Crystal, Symmetry, Case, observed, Theory, Result
ordered Si0.5Ge0.125Sn0.375, "R3m, No. 160", +1.6% equibiaxial strain in (0001), -, r²SCAN, computed electronic band gap 0.00 eV
In5BP6, Cm, -, -, HSE06@PBE, computed electronic band gap 1.26 eV
SbBN2, "Amm2, No. 38", -, -, optB86b-vdW, computed electronic band gap 0.00 eV
Co2MoSi3, "Pmc21, No. 26", -, -, PBE, formation energy from the elements -0.39 eV per atom
MoN, "P63/mmc, No. 194", +0.8% equibiaxial strain in (0001), unstrained MoN (P63mc): volume 10.01 Å³/atom (diffraction), r²SCAN, atomic volume 10.1 Å³/atom
Al4GaP7N12, P3m1, -, -, r²SCAN, atomic volume 11.0 Å³/atom
Cs2Fe3ZrF12, "R-3m, No. 166", -, -, PBE, atomic volume 18.1 Å³/atom
Sn3N4, "P31c, No. 159", -, -, PET-OMat-S (machine-learned potential), lowest optical phonon frequency at Γ (imaginary shown as negative) 58.89 cm-1
kagome LuMn6Sn6, "P6/mmm, No. 191", +2% equibiaxial strain in (0001), -, LDA, net spin moment 0.91 Bohr magnetons per atom
NiAs-type ScTe, -, optimized from the NiAs prototype, -, PBEsol, computed electronic band gap 0.00 eV
HfNbCN, "P-6m2, No. 187", -, -, PBE, computed electronic band gap 0.00 eV
HfV3O8, "Cmmm, No. 65", -, -, PBE, mass per unit volume 5.971 g/cm³; mean nearest-neighbor separation 1.944 Å; length of lattice vector a 6.526 Å; lattice constant b 6.601 Å; length of lattice vector c 5.932 Å; V-site bond length averaged over the 6 nearest neighbours 1.943 Å